Calculated properties

Formula, Space group, Case, Functional, Result, expt.
trigonal Cd4SSe2Te, P3m1, -, PBEsol, lattice parameter a 4.332 Å; c-axis length 14.16 Å, -
orthorhombic SiGe, Imm2, "P_Ge (next to 3 Ge and 1 Si), under -1% of biaxial strain in the (001) plane ({10-10} on the underlying hexagonal axes), 1 in 16", PBE, lattice parameter a 3.913 Å; b lattice parameter 12.92 Å; c-axis length 6.899 Å; average nearest-neighbor distance at the 4-coordinate dopant site 2.409 Å; atomic volume change ΔΩ/Ω_0 0.273 %, -
trigonal MgZn2O3, P3m1, "In_Mg (site 1 of 2), 1 in 6", PBE, lattice parameter a 3.319 Å; c-axis length 15.85 Å; average nearest-neighbor distance at the 4-coordinate dopant site 2.113 Å; atomic volume change ΔΩ/Ω_0 2.540 %, -
monoclinic Pb2SO5, C2/m, -, r2SCAN, lattice parameter a 13.78 Å; b lattice parameter 5.700 Å; c-axis length 7.071 Å; conventional-cell β 115.4 degrees, "a = 13.769, b = 5.698, c = 7.079 Å (X-ray diffraction, on the paper's own axes)"
tetragonal NiZnAl4, I422, "Ag_Zn, 1 in 4", PBEsol, lattice parameter a 6.060 Å; c-axis length 4.828 Å; average nearest-neighbor distance at the 10-coordinate dopant site 2.581 Å; atomic volume change ΔΩ/Ω_0 1.413 %, -
Ca3P2O8, R-3m, -, PBEsol, lattice parameter a 5.236 Å; c-axis length 18.58 Å; crystallographic density D_x 3.502 g/cc; mean nearest-neighbor separation 1.717 Å; average distance d_avg from Ca to the 6 nearest atoms 2.474 Å, "a = 5.251, c = 18.692 Å (300 K, synchrotron powder X-ray diffraction), density 3.452 g/cm³ (γ (tuite structure), synthetic, X-ray density, powder X-ray diffraction)"
orthorhombic La2Cu2Cd, Cmmm, -, PBE, lattice parameter a 4.330 Å; b lattice parameter 14.82 Å; c-axis length 3.853 Å; crystallographic density D_x 6.951 g/cc; mean nearest-neighbor separation 2.862 Å; separation of the closest pair of atoms 2.568 Å, -
rhombohedral In4GaP5, R3m, "Si_P (site 4 of 5), 6.67% Si", PBEsol, lattice parameter a 4.101 Å; c-axis length 50.21 Å; average nearest-neighbor distance at the 4-coordinate dopant site 2.483 Å; atomic volume change ΔΩ/Ω_0 0.232 %, -
trigonal InGa5As3Sb3, P3m1, "Se_Sb (site 2 of 3), 1 in 9", LDA, lattice parameter a 4.155 Å; c-axis length 20.58 Å; average nearest-neighbor distance at the 4-coordinate dopant site 2.547 Å; atomic volume change ΔΩ/Ω_0 -0.473 %, -
orthorhombic FeIr2Ni4Ge, Pmmm, "Cu_Ni, under -0.5% of biaxial strain in the (100) plane (on the ordered crystal's own axes), 25% Cu", PBE, lattice parameter a 3.743 Å; b lattice parameter 5.112 Å; c-axis length 5.192 Å; average nearest-neighbor distance at the 12-coordinate dopant site 2.606 Å; atomic volume change ΔΩ/Ω_0 0.621 %, -
rhombohedral Au2InSnBi2, R3m, "As_Bi (site 1 of 2), 12.5% As", PBEsol, lattice parameter a 4.689 Å; c-axis length 24.29 Å; average nearest-neighbor distance at the 4-coordinate dopant site 2.777 Å; atomic volume change ΔΩ/Ω_0 -1.878 %, -
hexagonal NbWS4, P-6m2, "Ta_Nb, 1 in 4", PBE+D3(BJ), lattice parameter a 3.225 Å; c-axis length 12.00 Å; average nearest-neighbor distance at the 6-coordinate dopant site 2.446 Å; atomic volume change ΔΩ/Ω_0 0.159 %, -
tetragonal TiNbO4, I-4m2, -, PBEsol, lattice parameter a 3.902 Å; c-axis length 9.565 Å; crystallographic density D_x 4.671 g/cc; mean nearest-neighbor separation 1.987 Å; separation of the closest pair of atoms 1.987 Å, -
hexagonal ScCd3, P63/mmc, "Mn_Sc, 1 in 6", PBEsol, lattice parameter a 6.233 Å; c-axis length 4.809 Å; average nearest-neighbor distance at the 12-coordinate dopant site 3.014 Å; atomic volume change ΔΩ/Ω_0 -1.329 %, -
orthorhombic AsSbSe3, Pnma, "Si_Sb, 1 in 8", rVV10, lattice parameter a 12.66 Å; b lattice parameter 3.912 Å; c-axis length 10.97 Å; average nearest-neighbor distance at the 5-coordinate dopant site 2.687 Å; atomic volume change ΔΩ/Ω_0 -0.643 %, -
CrB-type CaSi, -, -, PBE, lattice parameter a 4.546 Å; b lattice parameter 10.75 Å; c-axis length 3.897 Å; crystallographic density D_x 2.377 g/cc; mean nearest-neighbor separation 2.769 Å; separation of the closest pair of atoms 2.450 Å, "a = 4.59, b = 10.795, c = 3.91 Å (diffraction, on the paper's own axes), density 2.39 g/cm³ (orthorhombic, 298 K)"
cubic CsPbF3, -, -, r2SCAN, lattice parameter a 4.832 Å; crystallographic density D_x 5.844 g/cc; mean nearest-neighbor separation 2.616 Å; average distance d_avg from Pb to the 6 nearest atoms 2.416 Å, "a = 4.81 Å (perovskite, high-temperature form), density 6 g/cm³"
tetragonal PbSnO2, P4mm, -, rev-vdW-DF2, lattice parameter a 3.921 Å; c-axis length 4.938 Å, -
HZn2PO5, P-1, -, PBEsol, lattice parameter a 5.503 Å; b lattice parameter 5.673 Å; c-axis length 6.518 Å, "a = 5.554, b = 5.699, c = 6.473 Å (powder X-ray diffraction, on the paper's own axes)"
orthorhombic GeSnO4, Cmmm, "N_O (next to 2 Ge and 1 Sn), 1 in 16", PBEsol, lattice parameter a 6.473 Å; b lattice parameter 6.590 Å; c-axis length 3.066 Å; average nearest-neighbor distance at the 3-coordinate dopant site 2.019 Å; atomic volume change ΔΩ/Ω_0 0.972 %, -
monoclinic Sn4S5Se3, Cm, -, PBEsol, lattice parameter a 12.75 Å; b lattice parameter 7.540 Å; c-axis length 7.367 Å, -
Li16I15Br, Im-3m, -, PBEsol, lattice parameter a 11.78 Å, -
Si2CGe, P3m1, -, PBEsol, lattice parameter a 3.375 Å; c-axis length 17.97 Å, -
rhombohedral Mo6SbS8, R-3, "Cl_S (next to 4 Mo), 12.5% Cl", PBEsol, lattice parameter a 9.184 Å; c-axis length 11.10 Å; average nearest-neighbor distance at the 4-coordinate dopant site 2.519 Å; atomic volume change ΔΩ/Ω_0 2.749 %, -